Computed values

Q: What does r2SCAN+rVV10 give for HfGe2Se2 (P4/nmm)?
A: The energy of formation is -0.64 eV per atom.

Task: estimate the DFT-r2SCAN result for NaNi2SnTe2 (P63/mmc).
Answer: energy of formation -0.26 eV per atom

Task: estimate the DFT-HSE06 result for SrCa2ONF (Pnma).
Answer: calculated band gap 3.34 eV

Q: What does DFT-r2SCAN give for Ba3GaN3 (P63/m)?
A: The density is 5.43 g/cm³, the energy above competing phases is -10 meV/atom and the cohesive energy is 4.03 eV/atom.

Task: estimate the DD-r2SCANH with spin-orbit coupling result for LiY2CuSe4 (P2/m).
Answer: calculated band gap 2.13 eV

Task: estimate the DFT-r2SCAN result for Sr3As2O6 (R-3c).
Answer: net moment 0.00 μB per atom

Q: What does r2SCAN+rVV10 give for HfNb3Se2 (Cm)?
A: The energy of formation is -0.75 eV per atom.

Task: estimate the DFT-r2SCAN result for Zr3TiO(100) (Pm-3m).
Answer: surface energy 1.63 J/m²

Task: estimate the DFT-r2SCAN result for RbHf4N5 (R-3m).
Answer: energy of formation -1.68 eV per atom

Q: What does RPBE give for the (0001) surface of Ag10Hg3In3 (P-3m1) (remark: relaxed again to a volume 9% larger than its try's)?
A: The adsorption energy of S by RPBE is 0.36 eV.

Task: estimate the DFT-r2SCAN result for NaLiSiB3 (P63mc).
Answer: elongation of the equilibrium shape 1 and share of the equilibrium shape on its main form of face 81 %

Q: What does DFT-r2SCAN give for Gd2S3 (Pnma)?
A: The volume is 22.3 Å³ per atom.
When it is measured, the volume is 22.06 Å³/atom (293 K, diffraction).